DFT results

Crystal & Symmetry & Case & measured & Theory & Remark & Result \\
\hline
Ag2F5 & C2/c & (1 0 0) facet, 13.5 Å thick film & - & HSE06 hybrid DFT & - & E_vac − E_F 7.33 eV \\
Ti2ZnGe3 & - & (110) film, thickness t ≈ 8 Å (ordered-cell indices), Mn substitution at the outermost Ti sites & - & DFT (PBEsol) & - & avg. NN distance r_NN 2.511 Å; distance between the outermost atomic planes 6.692 Å; substituent–host nearest-neighbor distance in the film 2.351 Å \\
cotunnite PbCl2 & - & (0 0 1) facet, 10.0 Å thick film & - & TPSS & doubtful: it includes the strain energy of another functional's geometry & surface formation energy 0.24 J/m^2 \\
BaSr2TeS2 & Cc & - & - & DFT (PBEsol) & - & direction-averaged optical dielectric constant 5.427; orientationally averaged refractive index in the long-wavelength limit 2.330 \\
Hf2PdGe2 & P4/mbm & - & - & mBEEF & doubtful: it includes the strain energy of another functional's geometry & formation enthalpy -0.75 eV/atom \\
Y3IrNi2Al3 & P-62m & (10-10) facet, 12.1 Å thick film & - & DFT (PBEsol) & - & surface formation energy 1.62 J/m^2 \\
RhPt4Al5 & P4/m & neutral missing Al atom (8-fold site), 30 atoms per supercell & - & r2SCAN meta-GGA & - & mean radial shift ⟨Δr⟩ of the defect's first neighbours (negative if inward) 0.015 Å; max. displacement of host atoms 0.093 Å \\
NbFeIrAl & F-43m & (1 1 0) facet, 4.3 Å thick film & - & HISS & - & calculated VBM–CBM gap 0.00 eV \\
MgCN2 & P6_3/mmc & B-for-C substitution, 25% B doping & - & HSE06 hybrid DFT & - & calculated HOMO-LUMO gap 0.000 eV \\
ordered In0.5Al0.5S & C2 & (1 0 0) facet, 5.0 Å thick film & - & r2SCAN meta-GGA & - & calculated direct gap E_g,dir 3.317 eV \\
P2-NaCoO2 & - & - & - & DSH & - & calculated VBM–CBM gap 6.50 eV \\
MgTi & P4/nmm & (1 0 1) facet, 8.2 Å thick film & - & DFT-LDA & - & E_vac − E_F 3.62 eV \\
ZrNb2C2 & Immm & (1 0 0) facet, 9.7 Å thick film & - & BEEF-vdW & doubtful: it includes the strain energy of another functional's geometry & surface formation energy 3.11 J/m^2 \\
Rb2NbO3F & I4mm & (1 0 0) facet, 6.0 Å thick film & - & DFT (PBEsol) & - & surface formation energy 0.67 J/m^2 \\
NdRh2Ge2 & I4/mmm & - & saturation moment per atom 0.518 μB (in a saturating field, 4.2 K, extraction magnetometry) & DFT (PBEsol) & doubtful & magnetization M 0.70 μB/atom \\
Ba2Lu2O5 & Ima2 & neutral missing O atom (site 3 of 3), 36 atoms per supercell, pure elements as reference & - & DFT (PBEsol) & - & defect formation enthalpy ΔH_f 5.83 eV \\